Computed values

Within DFT (PBE), CaMg3F8 [Pm-3m] is found to have an atomic volume of 11.3 Å³/atom.
Within PET-MAD-S 1.6 (machine-learned potential), trigonal Sn2Bi2AuPt3 [P3m1] is found to have an atomic volume of 22.4 Å³/atom.
rhombohedral Bi2Se3 [R-3m] was studied in PBE+D3(BJ), where its atomic volume equals 28.1 Å³/atom. Experiment gives it a volume of 28.38 Å³/atom (diffraction).
YNbO4 [P2/c] was studied in DFT (PBE), where its atomic volume equals 12.5 Å³/atom. Experimentally, YNbO4 (C2/c) has a volume of 12.36 Å³/atom (diffraction).
Within DFT-LDA, InP is found to have an atomic volume of 24.9 Å³/atom. As measured, InP (F-43m) has a volume of 25.41 Å³/atom (diffraction).
Within DFT (PBEsol), CoPd [R-3m] is found to have an atomic volume of 12.7 Å³/atom.
wurtzite AlSb [P63mc] was studied in DFT (PBEsol), where its atomic volume equals 29.3 Å³/atom. When AlSb (F-43m) is measured, the volume is 28.86 Å³/atom (diffraction).
stumpflite (PtSb) was studied in DFT (PBE), where its atomic volume equals 21.4 Å³/atom. Experiment gives PtSb (P63/mmc) a volume of 20.20 Å³/atom (diffraction).
WP2 [Cmc21] was studied in DFT (PBE), where its atomic volume equals 14.9 Å³/atom. In the lab, it shows a volume of 14.64 Å³/atom (diffraction).
Within r2SCAN+rVV10, ZrO2 [Pca21] is found to have an atomic volume of 11.3 Å³/atom. As measured, it has a volume of 11.28 Å³/atom (diffraction).
Within DFT (PBE), trigonal Al8PbIn3 [P-3m1] is found to have an atomic volume of 21.1 Å³/atom.
Within DFT (PBEsol), Al2AsPO8 [I-4] is found to have an atomic volume of 16.0 Å³/atom.
monoclinic ordered Sc0.8Al0.2N [C2/m] was studied in DFT (PBEsol), where its atomic volume equals 10.6 Å³/atom.
HfSnO4 [Pmma] was studied in AM05, where its atomic volume equals 20.3 Å³/atom.
monoclinic ordered Sn0.5Si0.5O2 [P21/c] was studied in DFT (PBEsol), where its atomic volume equals 9.8 Å³/atom.
monoclinic ordered In0.5Ga0.5P0.75As0.25 [Cm] was studied in GFN1-xTB (tight binding), where its atomic volume equals 24.4 Å³/atom.
Within rigid-ion Morse (force field), Al2MgO4 spinel is found to have an atomic volume of 9.4 Å³/atom. In experiments on it, the volume is 9.45 Å³/atom (diffraction).
Within DFT (PBEsol), RuAs [Pnma] is found to have an atomic volume of 14.9 Å³/atom.
In2Hf2O7 [C2/m] was studied in SevenNet-0 (machine-learned potential), where its atomic volume equals 15.5 Å³/atom.
Within DFT (PBE), wurtzite GaP [P63mc] is found to have an atomic volume of 20.9 Å³/atom. In experiments on GaP (F-43m), the volume is 20.24 Å³/atom (diffraction).
Within MACE-MPA-0 (machine-learned potential), InAlBi2 [Amm2] is found to have an atomic volume of 29.1 Å³/atom.
Within DFT (PBEsol), rock salt SrTe [Fm-3m] is found to have an atomic volume of 36.0 Å³/atom.
monoclinic ordered Hf0.25Zr0.25Ti0.5S2 [P2] was studied in SevenNet-l3i5 (machine-learned potential), where its atomic volume equals 20.8 Å³/atom.
Within DFT (PBE), tetragonal Sr2Cs5Sb3 [I4/mmm] is found to have an atomic volume of 50.2 Å³/atom.